DFT results

PET-OMat-S+D3(BJ) (machine-learned potential) gives 1T-stannic sulfide a relative energy E_rel (reference: Fd-3m structure) of 0.56 meV per atom.

DFT-PBE predicts that rhombohedral Tb2Fe15Ga2C3 in R-3m, no. 166 has a formation enthalpy of -0.13 eV atom⁻¹.

GFN1-xTB (tight binding) gives Sn3Ge8C in Pm a Voigt–Reuss–Hill shear modulus of 20.19 GPa, a Young's modulus (Voigt–Reuss–Hill average) of 55.43 GPa, a polycrystalline Poisson's ratio ν (Hill average) of 0.373, an empirical-model Hv of 3.049 GPa, a longitudinal sound velocity v_l (polycrystalline) of 4.163 km s⁻¹ and a v_t (polycrystal) of 1.876 km s⁻¹.

SevenNet-0+D3(BJ) (machine-learned potential) predicts that orthorhombic Cu2InAlO4 in Imm2, no. 44 (remark: without LO-TO splitting) has a top zone-centre optical mode of 743 cm-1.

DFT-r2SCAN gives Hg2Cr2OF6 in I41/amd a total magnetic moment per atom of 0.00 μB per atom.

DFT-PBEsol gives Nb4AsP3 in C2 (+2.25% biaxial strain in the (010) plane) a strain-induced change in total energy of 18.10 meV per atom and a direction-averaged in-plane stress σ_ip (positive for tension) of 8.127 GPa.

DFT-PBEsol predicts that hexagonal Ba2H3NO6 in P-62m, no. 189 (+1% strain applied along the [0001] axis) has a unit-cell parameter a of 6.875 Å, a unit-cell edge length c of 3.795 Å, a mass density of 4.144 g/cm³, a mean nearest-neighbour (NN) spacing of 1.372 Å, a shortest Ba–X distance (X in the first shell) of 2.768 Å and a d_max from Ba to its first coordination shell of 3.049 Å. In the lab, unstrained Ba2H3NO6 (P-62m) shows a = 6.907, c = 3.803 Å (single crystal, single-crystal X-ray diffraction).

PBE+U predicts that rhombohedral GdNi12B6 in R-3m, no. 166 has a cell volume per atom of 10.1 Å³/atom.

PET-MAD-S 1.6 (machine-learned potential) predicts that hexagonal Cs2TiGe3O9 in P6_3/m, no. 176 ((0001) biaxial strain, ε = +0.75%) has a strain-induced change in total energy of 0.691 meV per atom and a direction-averaged in-plane stress σ_ip (positive for tension) of 0.915 GPa.

DFT-PBEsol gives tetragonal Ti2Ta2Ru5Ni in P4mm, no. 99 a cell volume per atom of 14.3 Å³/atom.

PBE0@PBE predicts that tetragonal Zr2GeSiO8 in P-4m2, no. 115 ((100) biaxial strain, ε = +1.5%) has a calculated E_g (direct) of 7.067 eV.

DFT-PBE gives tetragonal Li3AuI4 in I4/mmm, no. 139 an incompressibility of 25 GPa.

PET-OMat-S (machine-learned potential) predicts that orthorhombic RuCoB in Fmmm, no. 69 has a formation enthalpy of -0.13 eV atom⁻¹.

DFT (LDA) predicts that CuAu-I ordered InGaAs2 has an incompressibility of 65 GPa.

DFT-PBEsol gives cubic Ba2CoMoO6 in Fm-3m, no. 225 ((001) biaxial strain, ε = -2%) a cell volume per atom of 12.6 Å³/atom. In the lab, unstrained Ba2CoMoO6 (Fm-3m) shows a volume of 13.22 Å³/atom (diffraction).

DFT-PBEsol gives orthorhombic Sr4ZrTi3O12 in Pmmm, no. 47 ((010) biaxial strain, ε = +1%) a cell volume per atom of 12.6 Å³/atom.

DFT-PBE predicts that InBSbAs in P3m1 has a formation enthalpy of 0.24 eV atom⁻¹.

SevenNet-0 (machine-learned potential) predicts that K4HBr3 in P4/mmm has a formation enthalpy of -1.41 eV atom⁻¹.

rVV10 gives hexagonal WMo2VSe8 in P-6m2, no. 187 ((0001) biaxial strain, ε = +1.5%) an electronic DOS in a window of about ±0.4 eV centered on the Fermi energy of 0.171 states/eV per atom, a spin polarization ratio near the Fermi energy of -26.35 % and a largest on-site spin moment of 0.827 μB.

DFT-r2SCAN predicts that monoclinic GeSi3O8 in C2, no. 5 has a hole effective mass (harmonic mean over directions) of 2.418 m_e.

LAK gives orthorhombic TaAlB4 in Pmmm, no. 47 a cell volume per atom of 8.9 Å³/atom.

PET-OMat-S (machine-learned potential) gives CSi5 in P31m a formation enthalpy of 0.16 eV atom⁻¹.

DFT-PBEsol predicts that rhombohedral AgCrSeTe in R3m, no. 160 ((0001) biaxial strain, ε = -1.5%) has a largest on-site spin moment of 2.927 μB, a strain-induced change in total energy of 2.934 meV per atom and a direction-averaged in-plane stress σ_ip (positive for tension) of -1.363 GPa.

DFT-PBEsol predicts that orthorhombic perovskite strontium zirconium trioxide in Pnma, no. 62 (-0.75% strain applied along the [010] axis) (remark: doubtful) has a hole effective mass (harmonic mean over directions) of 3.302 m_e.

DFT-PBEsol predicts that Sc4IrPtGa2 in R-3m has a formation enthalpy of -0.86 eV atom⁻¹.

DFT (LDA) predicts that rhombohedral PbSiSe3 in R3m, no. 160 has an electronic DOS in a window of about ±0.2 eV centered on the Fermi energy of 0.233 states/eV per atom.

DFT-PBE gives Cs2RbF3 in I4/mmm (-1.2% biaxial strain in the (110) plane) a lowest zone-center optical phonon frequency (negative if imaginary) of 36.28 cm-1 and an average electronic part of the relative permittivity of 2.241.

DFT-r2SCAN predicts that orthorhombic HfWO5 in Pmn2_1, no. 31 (-1.5% [001] uniaxial strain, lateral dimensions fixed) has a m_e* of 0.81 m_e.

PBE+U gives orthorhombic In2CrO5 in Cmcm, no. 63 a formation enthalpy of -1.92 eV atom⁻¹.

TASK gives InAl2P3 in P3m1 (at 8 GPa) a hole effective mass (harmonic mean over directions) of 0.362 m_e.

GFN1-xTB (tight binding) predicts that orthorhombic GeSi5 in Imm2, no. 44 ([100], [001] shear strain component = +3.6%) (remark: doubtful: the gap is so narrow that the bands may be inverted) has a hole effective mass (harmonic mean over directions) of 0.295 m_e.

MACE-MPA-0 (machine-learned potential) predicts that monoclinic TiSiO4 (titanium orthosilicate) in P2, no. 3 has an incompressibility of 20 GPa.